Computed values

- NbTaP₂ in P6̄m2: PET-OMat-S (machine-learned potential) (remark: without LO-TO splitting) highest Γ-point phonon frequency 407 cm^-1
- TiCdO₂Te in P4/mmm: MACE-MPA-0 (machine-learned potential) (remark: without LO-TO splitting) highest Γ-point phonon frequency 354 cm^-1
- half-Heusler PtScSb: DFT-LDA (remark: without LO-TO splitting) highest Γ-point phonon frequency 227 cm^-1
- GaBaGeH in P3m1: GGA-PBE (remark: without LO-TO splitting) highest Γ-point phonon frequency 1105 cm^-1
- ZnPbTe₂ in P6₃mc: PET-OMat-S (machine-learned potential) (remark: without LO-TO splitting) highest Γ-point phonon frequency 162 cm^-1
- wurtzite mercuric selenide in P6₃mc: Stillinger-Weber (force field) (remark: without LO-TO splitting) highest Γ-point phonon frequency 216 cm^-1 [experimental value: HgSe (F-43m): highest zone-centre phonon = 133 cm⁻¹ (90 K, Raman scattering)]
- hexagonal moly disilicide, [11̄00] axis strained uniaxially by +0.8%: GGA-PBEsol (remark: without LO-TO splitting) highest Γ-point phonon frequency 416 cm^-1 [experimental value: unstrained MoSi2 (I4/mmm): highest zone-centre phonon = 440 cm⁻¹ (Raman scattering)]
- NbTa₅N₆ in R3: MACE-MPA-0 (machine-learned potential) (remark: doubtful: it relaxed to a cell whose proportions differ from the given one's by over 8%; without LO-TO splitting) highest Γ-point phonon frequency 447 cm^-1
- α-Zr in P63/mmc: DFT-LDA (remark: without LO-TO splitting) highest Γ-point phonon frequency 172 cm^-1
- PbB2SnO6 in R-3: MACE-MPA-0 (machine-learned potential) (remark: without LO-TO splitting) highest Γ-point phonon frequency 1157 cm^-1
- vacancy-ordered double perovskite rubidium hexabromoplatinate(IV): GGA-PBE (remark: without LO-TO splitting) highest Γ-point phonon frequency 222 cm^-1
- titania (TiO₂) in P3₂21, biaxial ε∥ = -0.8%, (0001) plane: GFN1-xTB (tight binding) (remark: without LO-TO splitting) highest Γ-point phonon frequency 847 cm^-1 [experimental value: unstrained TiO2 (rutile, P42/mnm): highest zone-centre phonon = 24.78 THz (B2g mode, Raman scattering)]
- Ni₆PtCo in P4/mmm: EAM (force field) (remark: without LO-TO splitting) highest Γ-point phonon frequency 308 cm^-1
- lanthanum monoselenide (LaSe) in Fm3̄m, using the LaTe cell parameters: PET-OMat-S (machine-learned potential) (remark: without LO-TO splitting) highest Γ-point phonon frequency 118 cm^-1
- hexagonal argentous oxide, biaxial ε∥ = +3%, (0001) plane: r²SCAN (remark: without LO-TO splitting) highest Γ-point phonon frequency 312 cm^-1 [experimental value: unstrained Ag2O (Pn-3m): highest zone-centre phonon = 540 cm⁻¹ (powder, 300 K, far-infrared absorption)]
- Nb2CP in P63/mmc: GGA-PBEsol (remark: without LO-TO splitting) highest Γ-point phonon frequency 629 cm^-1
- TaWGe2Si2 in C2/m: PET-MAD-S 1.6 (machine-learned potential) (remark: without LO-TO splitting) highest Γ-point phonon frequency 333 cm^-1
- tungstic oxide (WO₃) in Pm3̄m, [001] axis strained uniaxially by -2%: rev-vdW-DF2 (remark: without LO-TO splitting) highest Γ-point phonon frequency 663 cm^-1
- B2NP in Cmm2, at 3 GPa: GFN1-xTB (tight binding) (remark: without LO-TO splitting) highest Γ-point phonon frequency 1203 cm^-1
- hexagonal-diamond germanium, P = 3 GPa: PET-MAD-S 1.6 (machine-learned potential) (remark: without LO-TO splitting) highest Γ-point phonon frequency 306 cm^-1 [experimental value: Ge (4-layer polytype, P63/mmc) at ambient pressure: highest zone-centre phonon = 299 cm⁻¹ (powder, Raman)]
- SnNbBa₂O₆ in P4/mmm: MACE-MPA-0 (machine-learned potential) (remark: without LO-TO splitting) highest Γ-point phonon frequency 470 cm^-1
- indium(III) nitride (InN), biaxial ε∥ = -1.5%, (112̄0) plane: GGA-PBEsol (remark: without LO-TO splitting) highest Γ-point phonon frequency 570 cm^-1 [experimental value: InN (F-43m): highest zone-centre phonon = 457 cm⁻¹ (film, Raman scattering)]
- In₅P₃AsSb in R3m: GFN1-xTB (tight binding) (remark: without LO-TO splitting) highest Γ-point phonon frequency 341 cm^-1
- ZnCdMg₂O₄ in P4/mmm, biaxial ε∥ = -1.5%, (001) plane: SevenNet-l3i5 (machine-learned potential) (remark: without LO-TO splitting) highest Γ-point phonon frequency 572 cm^-1
- Ni₂SrAs₂ in I4/mmm, biaxial ε∥ = +3%, (001) plane: RPBE (remark: without LO-TO splitting) highest Γ-point phonon frequency 204 cm^-1
- Ni₂Pd in I4/mmm: GGA-PBEsol (remark: without LO-TO splitting) highest Γ-point phonon frequency 260 cm^-1
- GaCd₂Ni₃ in P4/mmm: GGA-PBE (remark: without LO-TO splitting) highest Γ-point phonon frequency 210 cm^-1
- GeSi₃ in P4̄m2: DFT-LDA (remark: without LO-TO splitting) highest Γ-point phonon frequency 498 cm^-1 [experimental value: Si0.75Ge0.25 (diamond-type random alloy, Fd-3m): highest zone-centre phonon = 502 cm⁻¹ (film, 300 K, Raman scattering)]
- rhodium sesquioxide (Rh₂O₃) in R3̄c, biaxial ε∥ = +3%, (0001) plane: GGA-PBEsol (remark: without LO-TO splitting) highest Γ-point phonon frequency 601 cm^-1
- rock-salt tin(II) sulfide: PET-OMAD-S (machine-learned potential) (remark: without LO-TO splitting) highest Γ-point phonon frequency 45 cm^-1
- aluminium nitride (AlN), 2D sheet, under an in-plane biaxial strain of +1.6%: rev-vdW-DF2 (remark: without LO-TO splitting) highest Γ-point phonon frequency 802 cm^-1
- rock-salt ScSb in Fm-3m: r²SCAN+SOC (remark: without LO-TO splitting) highest Γ-point phonon frequency 209 cm^-1